crystal, symmetry, system, method, remark, result, observed
Pt6NiZn2, "Fmmm, orthorhombic", -, DFT (PBEsol), -, "near-Fermi-level density of states (DOS, window half-width ≈ 0.2 eV) 0.807 states/eV per atom; G_H 82.87 GPa; VRH Young's modulus 223.2 GPa; Poisson's ratio from the Hill-averaged bulk and shear moduli 0.347; longitudinal acoustic velocity (polycrystalline average) 4.444 km s⁻¹; polycrystalline transverse sound velocity 2.153 km s⁻¹", -
NpSi3, "P4/mmm, tetragonal", "neutral Si vacancy (site 2 of 2), cell size N_atoms = 32", MS1, -, "near-Fermi-level density of states (DOS, window half-width ≈ 0.4 eV) 1.210 states/eV per atom; spin polarisation near the Fermi level 1.06 %; largest local spin magnetic moment μ_spin 2.704 Bohr magnetons", -
HfNbMnCo, "F-43m, cubic", "(110) slab, 6.5 Å thick film", DFT (PBEsol), -, "near-Fermi-level density of states (DOS, window half-width ≈ 0.2 eV) 1.218 states/eV per atom; spin polarisation near the Fermi level -29.20 %; largest local spin magnetic moment μ_spin 1.202 Bohr magnetons", -
ZnCdAs2O7, "P1, triclinic", -, r2SCAN meta-GGA, -, electron effective mass 0.30 m_0, -
Pr2Pt2In, -, "(100)-oriented film, t ≈ 8 Å, outermost Pr atoms replaced with La", DFT (PBEsol), -, mean nearest-neighbor separation 2.868 Å; vertical distance between the top and bottom atoms 6.457 Å; shortest interatomic distance between a substituted site and the remainder of the film 2.923 Å, -
NiAs-type titanium(II) selenide, -, "Mo on the Ti site, 1-in-18 replacement", DFT (PBEsol), -, substitution energy 2.10 eV, -
MgZnO2, P-4m2, -, OFR2, -, calculated min. direct gap 1.692 eV, "MgZnO2 (alloy, P63mc): band gap 4.5 eV (film)"
Ba8AgAs5, I-4, "Ge substituting for As (site 1 of 2), 5% Ge", DFT (PBEsol), -, calculated max. energy gap near E_F 0.448 eV; calculated HOMO-LUMO gap 0.000 eV, -
Hg3ZnS4, "Cm, monoclinic", -, DFT (PBEsol), -, bulk modulus K 64 GPa, -
RhCo3Ni2Al6, Fmmm, -, PBEsol+DMFT, -, long-time d-shell moment in the paramagnet (maximum over sites) 0.332 Bohr magnetons; max. d-shell μ_inst 1.353 Bohr magnetons, -
2H-niobium(IV) sulfide, -, "P on the S site, 25% P doping", rev-vdW-DF2, -, "near-Fermi-level density of states (DOS, window half-width ≈ 0.4 eV) 0.501 states/eV per atom", -
La4Ni3O8, I4/mmm, "Pb substituting for Ni (site 2 of 2), 1 in 6", r2SCAN meta-GGA, -, lattice constant a 4.019 Å; c lattice constant 26.42 Å; mean distance between the dopant and its 4 nearest neighbours 2.247 Å; volumetric strain based on volume per atom 4.313 %, -
Y3PtAg2, P4/mmm, -, r2SCAN meta-GGA, -, lattice constant a 3.567 Å; c lattice constant 10.79 Å; density 8.193 g/cc; mean nearest-neighbor separation 3.069 Å; mean nearest-neighbour (NN) distance of platinum for a coordination number of 8 3.024 Å, -
WPtCu, "P4/nmm, tetragonal", -, DFT (PBEsol), -, minimum optical phonon frequency ω_min at the Γ point (imaginary modes negative) 56.03 cm^-1, -
BaIr2GaSn, "P4/nmm, tetragonal", "(100) slab, 6.6 Å thick film", WC, -, "near-Fermi-level density of states (DOS, window half-width ≈ 0.2 eV) 0.596 states/eV per atom", -
Sn3S3Se2Te, "P1, triclinic", "I on the Te site, 1-in-4 replacement", SG4, doubtful: it includes the strain energy of another functional's geometry, substitution energy -0.70 eV, -
CrPS3Te, "C2/m, monoclinic", "isolated sheet, 2L", rVV10, -, net magnetic moment μ 0.50 μB/atom, -
cristobalite-type PNO, "I212121, orthorhombic", "neutral N vacancy, cell size N_atoms = 48", r2SCAN+rVV10, -, calculated max. energy gap near E_F 2.155 eV; calculated HOMO-LUMO gap 1.206 eV, -
K2H6CoP2O8, "C2/m, monoclinic", -, r2SCAN meta-GGA, -, largest local spin magnetic moment μ_spin 2.668 Bohr magnetons, -
K2N2Cl, "C2/m, monoclinic", "(010) slab, 10.5 Å thick film", r2SCAN meta-GGA, -, mean nearest-neighbor separation 2.177 Å; slab thickness d between the centres of the outermost atoms 8.655 Å; smallest interatomic separation 1.147 Å, -
Cu2SiSe3, "Cmc21, orthorhombic", "(100) slab, 11.5 Å thick film", DFT (PBEsol), -, VBM depth below vacuum 4.82 eV, -
Rh, Fm-3m, "Co substituting for Rh, 1 in 27", r2SCAN meta-GGA, -, substitution energy 0.23 eV, -
V5RhPt4, "P4/mmm, tetragonal", "(101) slab, 10.6 Å thick film", DFT (PBEsol), "doubtful: the cell, or its vacuum, may be too small for this result", surface energy per unit area 2.90 J/m², -
TiWCr2N2, "P4mm, tetragonal", -, PET-OMat-S (machine-learned potential), -, C44 119.5 GPa; Poisson's ratio from the Hill-averaged bulk and shear moduli 0.279; longitudinal acoustic velocity (polycrystalline average) 7.181 km s⁻¹; polycrystalline transverse sound velocity 3.976 km s⁻¹; Debye temperature derived from elastic moduli 600.8 K, -
TaMn3Ni12, P4/mmm, -, DFT (PBEsol), -, "near-Fermi-level density of states (DOS, window half-width ≈ 0.4 eV) 0.909 states/eV per atom; spin polarisation near the Fermi level 20.19 %; G_H 107.7 GPa; VRH Young's modulus 276.4 GPa; C11 306.4 GPa; C12 165.8 GPa", -
V9Ir, "C2/m, monoclinic", "(010) slab, 8.4 Å thick film", HSE06 hybrid DFT, -, "near-Fermi-level density of states (DOS, window half-width ≈ 0.2 eV) 0.794 states/eV per atom", -
Cu2ZnSiO4, "C2/m, monoclinic", "(010) slab, 7.0 Å thick film", HSE12, -, VBM depth below vacuum 5.77 eV, -
Y5Sn3, "I4/mcm, tetragonal", "(101) slab, 10.8 Å thick film", DFT-LDA, -, "near-Fermi-level density of states (DOS, window half-width ≈ 0.2 eV) 1.135 states/eV per atom", -
Cu4InSb, "F-43m, cubic", "neutral Cu-on-In antisite defect, cell size N_atoms = 24", r2SCAN+rVV10+SOC, -, calculated HOMO-LUMO gap 0.000 eV, -
Mn3Ir, "Pm-3m, cubic", "(111) slab, 8.2 Å thick film", PBEsol+SOC, "doubtful: the cells may be in different spin or electronic states, so their differences needn't come from the stated change", net magnetic moment μ 0.08 μB/atom, -
LaTi2Ga4, "I4/mmm, tetragonal", "(100) slab, 6.8 Å thick film", DFT (PBEsol), -, workfunction 4.33 eV, -
TaPt2SSe5, "Cm, monoclinic", "neutral Ta vacancy, cell size N_atoms = 36", BEEF-vdW, -, "near-Fermi-level density of states (DOS, window half-width ≈ 0.4 eV) 0.232 states/eV per atom", -